Within r2SCAN, NdRhAs (I41md) (remark: 4f moments left out) is found to have a net moment of 0.0 μB per atom.

Within r2SCAN+rVV10, PbZrO3 (R3c) is found to have an energy of formation of -2.8 eV per atom.

Within r2SCAN, tetragonal YFe4P2 (P4_2/mnm, No. 136) is found to have a density of 6.40 g/cm³, an energy above competing phases of 40 meV/atom, a cohesive energy of 4.87 eV/atom and a states at Fermi level of 0.49 per eV per atom.

Within HSE06, SrZnOTe (P63mc) is found to have a calculated band gap of 2.8 eV.

Within r2SCAN, FrCsSe2 (P-62m) is found to have a volume of 47 Å³ per atom.

Within r2SCAN, a tetragonal Re2Al(103) slab (I4/mmm, No. 139) is found to have a work function of 5.1 eV.

monoclinic Mn3TeO6 (P2_1/c, No. 14) was studied in r2SCAN, where its calculated band gap equals 1.1 eV. Experimentally, Mn3TeO6 (R-3) has a band gap of 2.6 eV (powder, UV-vis diffuse reflectance).

Within PBE, triclinic ScTi3S6 (P1, No. 1) is found to have a calculated band gap of 0.0 eV.

orthorhombic MnFeNiAs (Cmcm, No. 63) was studied in r2SCAN, where its volume equals 13 Å³ per atom.

orthorhombic CoScTaO5 (Cmc2_1, No. 36) was studied in PBE, where its density equals 5.88 g/cm³, its energy above competing phases equals 98 meV/atom and its cohesive energy equals 6.63 eV/atom.

Within HSEsol, orthorhombic LiMg2AlTe4 (Pmn2_1, No. 31) is found to have a calculated band gap of 3.2 eV.

Within r2SCAN+rVV10, trigonal Ga4B9N9Se4 (P3m1, No. 156) is found to have a volume of 14 Å³ per atom.

orthorhombic Sr3Co2O5Br2 (Imm2, No. 44) was studied in a learned potential, harmonic, on a structure that the potential relaxed and DFT didn't, where its lowest optical phonon at Γ (negative if imaginary) by a learned potential equals 55 cm⁻¹, its highest phonon at Γ without the LO shift by a learned potential equals 629 cm⁻¹, its lowest phonon among the waves that double the cell (negative if imaginary) by a learned potential equals -474 cm⁻¹, its most imaginary phonon (negative, or 0 if there is none) by a learned potential equals -474 cm⁻¹ and its top of the phonon spectrum by a learned potential equals 637 cm⁻¹.

orthorhombic BaPd2Ga (Pmmn, No. 59) was studied in r2SCAN+rVV10, where its energy of formation equals -0.7 eV per atom.

Within PBE, orthorhombic Yb2Pt (Fddd, No. 70) is found to have a net moment of 0.0 μB per atom.

Within r2SCAN, tetragonal LaBe2P2 (I4/mmm, No. 139) is found to have an energy of formation of -0.9 eV per atom.

orthorhombic PSBr3 (Pnma, No. 62) was studied in HSE06, where its calculated least direct gap equals 3.28 eV.

Within r2SCAN linear response, LiMnSb (P4/nmm) is found to have a Curie-Weiss temperature by linear response of -2517 K.

Within r2SCAN, trigonal CaGe2 (P-3m1, No. 164) is found to have an energy of formation of -0.6 eV per atom.

Within PBE, Na2CrO2F (P63mc) is found to have a density of 3.74 g/cm³, an energy above competing phases of 48 meV/atom and a cohesive energy of 4.41 eV/atom.

monoclinic Cs4Au2(CN)Cl (Cm, No. 8) was studied in r2SCAN+rVV10, where its bulk modulus equals 18 GPa.

tetragonal CrSe (P4/nmm, No. 129) was studied in r2SCAN, where its volume equals 23 Å³ per atom. When CrSe (P63/mmc) is measured, the volume is 17.97 Å³/atom (diffraction).

hexagonal SrLa2O3(O2) (P6_3/mmc, No. 194) was studied in HSE06, where its calculated least direct gap equals 5.06 eV.

monoclinic Ba2YAg5S6 (C2/m, No. 12) was studied in HSE06, where its calculated least direct gap equals 2.38 eV, its density equals 5.55 g/cm³ and its energy above competing phases equals -6 meV/atom.

Within PBE, orthorhombic Rb3SrCa2Bi3 (Pmmn, No. 59) is found to have a net moment of 0.0 μB per atom.

Within PBE, tetragonal Sr2CoO3Cl (P4/nmm, No. 129) is found to have a largest atomic moment of 2.16 μB, a magnetisation of 0.00 T, a size of the spin polarisation at Fermi level of 0.0 % and a lead of parallel spins over the best other order of -128 meV per magnetic atom. Experiment gives it an ordered moment of 2.82 μB (for Co, at 3 K, by neutron diffraction, on a powder).

Within r2SCAN+U, ScCrO3 (Pnma) is found to have a largest altermagnetic splitting of 0.14 eV, a mean altermagnetic splitting of 0.022 eV and a lead of the best altermagnetic order over the best other of 1.7 meV per magnetic atom.

Within r2SCAN+rVV10, tetragonal CaIBr (I4/m, No. 87) is found to have a net moment of 0.0 μB per atom.

Within r2SCAN (on a learned potential's structures, which DFT didn't relax again where its forces were small, with any size correction from that potential's own relaxations), Li3AsO4 (Pmn21) (ion: Li, by: vacancy, directions: 1) is found to have a migration barrier for Li by vacancies of 0.58 eV.

CaMn2F6 (Pmn21) was studied in r2SCAN+U, where its largest atomic moment equals 4.22 μB, its magnetisation equals 0.00 T and its lead of parallel spins over the best other order equals -22 meV per magnetic atom.

Within HSEsol, rhombohedral Rb2LiAs7 (R3, No. 146) is found to have an energy of formation of -0.3 eV per atom.

Within r2SCAN+U+rVV10, rhombohedral K3LiNiCl6 (R-3m, No. 166) is found to have a largest atomic moment of 1.68 μB, a magnetisation of 0.00 T and a lead of parallel spins over the best other order of -2 meV per magnetic atom.